When tetragonal Ga2RhSc3 (space group P4/mmm, #123) is calculated with PET-OMAD-S (machine-learned potential), the elastic constant C44 is 64.74 GPa and the Poisson's ratio νH in the Hill approximation is 0.337.
We ran SevenNet-l3i5 (machine-learned potential) on tetragonal Ni4GdAs2 (space group P4_2/mnm, #136) and found that its compression modulus is 145 GPa.
When Zn substituting for Rh in RuRhCo (space group P3m1) (1 in 9) is calculated with DFT (PBEsol), the cell length a is 2.622 angstrom, the unit-cell parameter c is 6.324 angstrom, the average bond length at the dopant site (12 nearest neighbors) is 2.643 angstrom and the lattice volume change on a per-atom basis is -0.076 %.
When a neutral Fe vacancy (site 2 of 3) in Fe2Ge3 (space group P-4c2) (40-atom cell, Ge-rich) is calculated with r2SCAN+rVV10 (remark: doubtful: it includes the strain energy of another functional's geometry), the E_f is 1.65 eV.
When tetragonal Cu2MgSiS4 (space group I-42m, #121) is calculated with r2SCAN meta-GGA, the theoretical minimum direct energy gap is 2.121 eV. Measurements on Cu2MgSiS4 (Pmn21) find an optical gap of 3.2 eV (at an unstated temperature, by diffuse reflectance).
We ran MACE-MPA-0 (machine-learned potential) on a neutral Ga vacancy (V_Ga) in tetragonal GaLa3O (space group P4/mmm, #123) (25-atom simulation cell, with respect to the elemental phases) (remark: doubtful: it relaxed to a cell whose proportions differ from the given one's by over 8%) and found that its E_f is 1.44 eV.
When a neutral Mn vacancy (V_Mn) (12-fold site) in monoclinic Mn12Ti (space group C2/m, #12) (26 atoms/cell) is calculated with DFT (PBEsol), the mean outward displacement of first-shell atoms from the defect site is -0.040 angstrom and the largest atomic shift in the host crystal is 0.135 angstrom.
When a neutral Mg-on-Sn antisite (Mg_Sn) (site 2 of 2) in triclinic SnMgSb (space group P1, #1) (24-atom simulation cell, with respect to the elemental phases) is calculated with SevenNet-0 (machine-learned potential) (remark: doubtful), the E_f is 0.07 eV.